DFT results

SrBiSe₂F in P4/nmm, tetragonal / PET-MAD-S 1.6+D3(BJ) (machine-learned potential) / volume 25 Å³/atom
Ta5MoSi8 in Amm2 / MACE-MPA-0 (machine-learned potential) / volume 15 Å³/atom
Au₅Cu₃ intermetallic in P4/mmm, tetragonal / MACE-MPA-0 (machine-learned potential) / volume 16 Å³/atom
CdO in Fm-3m / PET-OMat-S (machine-learned potential) / volume 14 Å³/atom; vs expt.: volume 12.94 Å³/atom (diffraction)
Ba₄SnSi₂Ge₉ in Cm, monoclinic / PBEsol / volume 24 Å³/atom
Zn₂SnSiP₄ in C2, monoclinic / PBEsol / volume 20 Å³/atom
Ti2Au3 in I4/mmm / EAM (force field) (remark: doubtful: it relaxed to a cell whose proportions differ from the given one's by over 8%) / volume 18 Å³/atom
Sc₆Ru₅Ag intermetallic in Immm, orthorhombic / SevenNet-0 (machine-learned potential) / volume 17 Å³/atom
calcium silver germanide CaAgGe₂ in Pnma, orthorhombic / PBEsol / volume 21 Å³/atom
Sr4Pt2Cd6AlGa7 in I-42m / PET-MAD-S 1.6 (machine-learned potential) / volume 22 Å³/atom
Pb3CdSSe3 in Cm / PBEsol / volume 26 Å³/atom
AgF₂H in R3̄m, rhombohedral / PBEsol / volume 14 Å³/atom
YAu₂Ga₂ intermetallic in I4/mmm, tetragonal / r2SCAN / volume 20 Å³/atom
Zr₃RuZn₂ intermetallic in P3̄m1, trigonal / r2SCAN / volume 18 Å³/atom
scandium gallium aluminum nitride ScGa₃Al₃N₇ in Cm, monoclinic / MACE-MPA-0 (machine-learned potential) / volume 12 Å³/atom
Ba₄Sr₂AlGaO₂ in I4/mmm, tetragonal / vdW-DF3-opt1 / volume 30 Å³/atom
vanadium niobium oxide VNbO₄ in Cmm2, orthorhombic / PBEsol / volume 11 Å³/atom
Mo₂W₃Al intermetallic in Cm, monoclinic / SevenNet-0 (machine-learned potential) / volume 16 Å³/atom
NiSe₆F₂ in C2/m, monoclinic / rev-vdW-DF2 / volume 21 Å³/atom
Zr10Ga6N in P-31m / r2SCAN / volume 19 Å³/atom
yttrium carbide Y₃C in Immm, orthorhombic / HSE06 / volume 26 Å³/atom
molybdenum nickel silicide MoNi₂Si₃ in Pmc2₁, orthorhombic / PET-OMat-S (machine-learned potential) / volume 13 Å³/atom
FeCoAu4 in Pm / r2SCAN / volume 16 Å³/atom
Cd₄S₃Te in Cm, monoclinic / PET-OMAD-S+D3(BJ) (machine-learned potential) / volume 26 Å³/atom
ScIn₃Si₄O₁₄ in R3̄m, rhombohedral / SevenNet-0 (machine-learned potential) / volume 10 Å³/atom
ZrSn₃Se₆Te₂ in P1, triclinic / rev-vdW-DF2 (remark: doubtful: the cells may differ in a second way, such as a distortion that only some of them made, so their differences needn't come from the stated change) / volume 27 Å³/atom
double perovskite Ba2ScTaO6 in Fm-3m / rSCAN / volume 14 Å³/atom
Sc₃AuAl₂ intermetallic in P4/mmm, tetragonal / r2SCAN+SOC / volume 19 Å³/atom
Mg₃Y₂Cu₂ intermetallic in Cmmm, orthorhombic / LDA / volume 21 Å³/atom
YSeS in P1, triclinic / r2SCAN / volume 25 Å³/atom
LaC8 in P6/mmm / r2SCAN+D3(BJ) / volume 11 Å³/atom
TiPd₄Al₃ intermetallic in R3̄m, rhombohedral / PBEsol / volume 14 Å³/atom